| formula | space group | system | functional | result | experiment |
|---|---|---|---|---|---|
| La3B2C2N2 | C2/m, monoclinic | +1% biaxial strain in the (100) plane | r2SCAN | cell length a 13.02 Å; lattice parameter b 3.844 Å; unit cell dimension c 6.746 Å; D_calc 5.607 g/cm3; average distance from each atom to its closest neighbor 1.802 Å; min. La–1NN distance 2.575 Å | - |
| lutetium gallium aluminum phosphide LuGa2Al4P7 | Imm2, orthorhombic | at 2 GPa | r2SCAN | cell length a 3.883 Å; lattice parameter b 3.885 Å; unit cell dimension c 39.09 Å; D_calc 3.600 g/cm3; average distance from each atom to its closest neighbor 2.375 Å; min. Ga–1NN distance 2.358 Å | - |
| beryllium zinc sulfide Be2Zn3S5 | R3m, rhombohedral | at 5 GPa | r2SCAN | cell length a 3.598 Å; unit cell dimension c 44.48 Å; D_calc 3.742 g/cm3; average distance from each atom to its closest neighbor 2.170 Å; min. Zn–1NN distance 2.253 Å; longest Zn–neighbour distance in the first coordination sphere 2.280 Å | - |
| PtTa2S4Se2 | C2/m, monoclinic | +1.2% uniaxial strain along [010] | r2SCAN+D3(BJ) | cell length a 12.17 Å; lattice parameter b 3.346 Å; unit cell dimension c 9.946 Å; D_calc 7.626 g/cm3; average distance from each atom to its closest neighbor 2.425 Å; min. S–1NN distance 2.322 Å | - |
| Si2H2Cl4 | P21/c | +1.5% uniaxial strain along [001] | r2SCAN+rVV10 | cell length a 6.977 Å; lattice parameter b 6.420 Å; unit cell dimension c 8.429 Å; D_calc 1.828 g/cm3; average distance from each atom to its closest neighbor 1.763 Å; min. H–1NN distance 1.475 Å | - |
| TaSn2PtTe8 | P3m1 | - | rev-vdW-DF2 | cell length a 4.013 Å; unit cell dimension c 24.81 Å; D_calc 7.840 g/cm3; average distance from each atom to its closest neighbor 2.881 Å | - |
| MnNi2Al3 intermetallic | P4/mmm, tetragonal | - | r2SCAN | cell length a 2.820 Å; unit cell dimension c 9.363 Å; D_calc 5.648 g/cm3; average distance from each atom to its closest neighbor 2.504 Å | - |
| barium aluminum titanium oxide BaAl2TiO6 | R32, rhombohedral | - | HSE06 | cell length a 5.274 Å; unit cell dimension c 13.39 Å; D_calc 5.177 g/cm3; average distance from each atom to its closest neighbor 1.904 Å | - |
| KMn2F7 | Cmmm | - | r2SCAN | cell length a 6.107 Å; lattice parameter b 11.82 Å; unit cell dimension c 3.796 Å; D_calc 3.417 g/cm3; average distance from each atom to its closest neighbor 1.965 Å | - |
| Li7Cu | Cmmm | - | PBEsol | cell length a 7.705 Å; lattice parameter b 12.55 Å; unit cell dimension c 2.906 Å; D_calc 1.325 g/cm3; average distance from each atom to its closest neighbor 2.715 Å; min. Li–1NN distance 2.603 Å | - |
| Mg2STe | Fdd2 | - | HSE06 | cell length a 8.583 Å; lattice parameter b 8.584 Å; unit cell dimension c 11.98 Å; D_calc 3.134 g/cm3; average distance from each atom to its closest neighbor 2.549 Å | - |
| hafnium zirconium vanadium telluride HfZrVTe6 | Cm, monoclinic | no spin | r2SCAN+D3(BJ) | cell length a 15.10 Å; lattice parameter b 3.835 Å; unit cell dimension c 9.483 Å; D_calc 6.966 g/cm3; average distance from each atom to its closest neighbor 2.792 Å | - |
| ruthenium nickel aluminum silicide Ru2Ni3Al3Si2 | Amm2, orthorhombic | +2% biaxial strain in the (001) plane | r2SCAN | cell length a 2.981 Å; lattice parameter b 4.122 Å; unit cell dimension c 19.98 Å; D_calc 6.972 g/cm3; average distance from each atom to its closest neighbor 2.447 Å; min. Al–1NN distance 2.484 Å | - |
| Cd2Hg2SSe3 | P3m1 | - | PBEsol | cell length a 4.283 Å; unit cell dimension c 13.97 Å; D_calc 6.693 g/cm3; average distance from each atom to its closest neighbor 2.604 Å | - |
| molybdenum phosphide MoP2 | C2/m, monoclinic | -1.2% uniaxial strain along [001] | r2SCAN | cell length a 8.482 Å; lattice parameter b 3.180 Å; unit cell dimension c 7.400 Å; D_calc 6.001 g/cm3; average distance from each atom to its closest neighbor 2.387 Å; min. Mo–1NN distance 2.453 Å | MoP2 (C2/m): c = 7.472 Å (X-ray diffraction, on the paper's own axes) |
| Au7AgCuSn3 intermetallic | Imm2, orthorhombic | +2.4% uniaxial strain along [010] | r2SCAN | cell length a 4.175 Å; lattice parameter b 4.337 Å; unit cell dimension c 24.59 Å; D_calc 14.22 g/cm3; average distance from each atom to its closest neighbor 2.899 Å; min. Cu–1NN distance 2.797 Å | - |